Rb4HCl2 (#166); r2SCAN+rVV10; formation enthalpy: -1.34 eV atom⁻¹
CsSi4(SeH)3Se7 (P1); r2SCAN+rVV10; formation enthalpy: -0.49 eV atom⁻¹
XeIBr (#14); r2SCAN+rVV10; formation enthalpy: -0.08 eV atom⁻¹
MgCuSn3P5 (C2); r2SCAN+rVV10; formation enthalpy: -0.22 eV atom⁻¹
Na2C2O4 (#70); DFT-r2SCAN; formation enthalpy: -1.63 eV atom⁻¹; vs measured: Na2C2O4 (P21/c): formation enthalpy -1.714 eV/atom (powder, 298.15 K, solution calorimetry)
CuNbCl6 (#8); r2SCAN+D4; formation enthalpy: -1.33 eV atom⁻¹
GaTe4(NH2) (#1); HSE06+D3; formation enthalpy: -0.25 eV atom⁻¹
Rb2PtH3At3 (P31m); r2SCAN+rVV10; formation enthalpy: -0.66 eV atom⁻¹
CaPt2B (P6222); DFT-r2SCAN; formation enthalpy: -0.88 eV atom⁻¹
Dy2MgSi2 (#127); DFT-r2SCAN; formation enthalpy: -0.79 eV atom⁻¹
LiMg2Au (F-43m); DFT-r2SCAN; formation enthalpy: -0.36 eV atom⁻¹
Th3Si4 (#115); DFT-r2SCAN; formation enthalpy: -0.66 eV atom⁻¹
TiOF2 (#5); DFT-r2SCAN; formation enthalpy: -3.55 eV atom⁻¹
Zr2BeN (#63); r2SCAN+rVV10; formation enthalpy: -1.07 eV atom⁻¹
LuCo3O6 (#63); DFT-r2SCAN; formation enthalpy: -1.94 eV atom⁻¹
Ba2BP2 (#12); DFT-r2SCAN; formation enthalpy: -0.91 eV atom⁻¹
LiZn2 (#191); DFT-r2SCAN; formation enthalpy: -0.16 eV atom⁻¹
BiGaO3 (#26); DFT-r2SCAN; formation enthalpy: -1.66 eV atom⁻¹
HoMgO3 (Pnma); DFT-r2SCAN; formation enthalpy: -2.93 eV atom⁻¹
3R-ZrCl2 (#160); r2SCAN+rVV10; formation enthalpy: -2.04 eV atom⁻¹; vs measured: ZrCl2 (phase not stated): formation enthalpy -124.3 kcal/mol (298 K)
In2S3 (#164); optB86b-vdW; formation enthalpy: -0.58 eV atom⁻¹; vs measured: In2S3 (I41/amd): formation enthalpy -360 kJ/mol (298 K, thermochemical tables)
YPd2Tl (#225); DFT-r2SCAN; formation enthalpy: -0.69 eV atom⁻¹
Li2MgTiO3 (#160); DFT-r2SCAN; formation enthalpy: -2.37 eV atom⁻¹
Sr2GeC3H2 (P-3m1); DFT-r2SCAN; formation enthalpy: -0.37 eV atom⁻¹